Calculated properties

Crystal; Space group; Functional; Computed bandgap energy [eV]; measured
trigonal thorium ditelluride; P-3m1, #164; r2SCAN+D4; 1.81; -
orthorhombic Cu3MoAsSe3; Cmc21, #36; DFT-r2SCAN; 0.75; -
trigonal CsNaTl6Sr12O16; P3m1, #156; DFT-HSE06; 2.81; -
open-framework Si (Si24); Cmcm; DD-RSH-CAM; 0.99; band gap = 1.29 eV (powder, optical absorption edge)